Formula & Space group & Case & Functional & Remark & Result & measured \\
\hline
Nb3Cu2Ag2 & Fmmm & - & r²SCAN & - & magnetization M 0.00 μ_B/atom & - \\
La2Po2O7 & Fd-3m & - & r²SCAN & - & calculated E_g (direct) 2.31 eV; calculated E_g (with SOC) 1.91 eV & - \\
LaNbO4 & #88 & - & evGW0 from r2SCAN & - & minimum direct band gap (evGW0) 6.78 eV & LaNbO4 (monoclinic fergusonite, C2/c): band gap 4.35 eV (powder, UV-vis diffuse reflectance) \\
MgZn2S3 & #36 & - & r²SCAN & - & formation enthalpy -1.20 eV atom⁻¹ & - \\
Sr4HfTi2O10 & #64 & - & HSE06 & - & formation enthalpy -3.27 eV atom⁻¹ & - \\
Pd2ZnSi & Fm-3m & - & r²SCAN & - & formation enthalpy -0.45 eV atom⁻¹ & - \\
Cs2NiSb2 & #63 & - & r²SCAN & - & magnetization M 0.00 μ_B/atom & - \\
Y4In2Se7 & #11 & - & r2SCAN+rVV10 & - & formation enthalpy -1.71 eV atom⁻¹ & - \\
Hf8Zr8C12F9 & P-3m1 & - & r²SCAN & - & B_0 140 GPa & - \\
Li2ZnSnS4 & #82 & - & r2SCAN+rVV10 & - & average volume per atom 21.0 Å3/atom & - \\
Mg2CdS3 & #164 & - & r²SCAN & - & formation enthalpy -1.35 eV atom⁻¹ & - \\
K4SiSeS3 & P-43n & - & r2SCAN+rVV10 & - & formation enthalpy -1.36 eV atom⁻¹ & - \\
Na3Ge3TaSi2O14 & #1 & - & r²SCAN & - & rigidity modulus 47 GPa; tensile modulus 117 GPa & - \\
LiVO2 & #12 & - & r2SCAN+U & - & rigidity modulus 82 GPa; tensile modulus 203 GPa & - \\
Na2Ru2O7 & Ima2 & - & r²SCAN & - & calculated bandgap energy 0.00 eV & - \\
RbKTa2Te2O12 & Imm2 & (211) surface & r²SCAN & perhaps lowered by a distortion & specific surface energy 1.16 J/m2 & - \\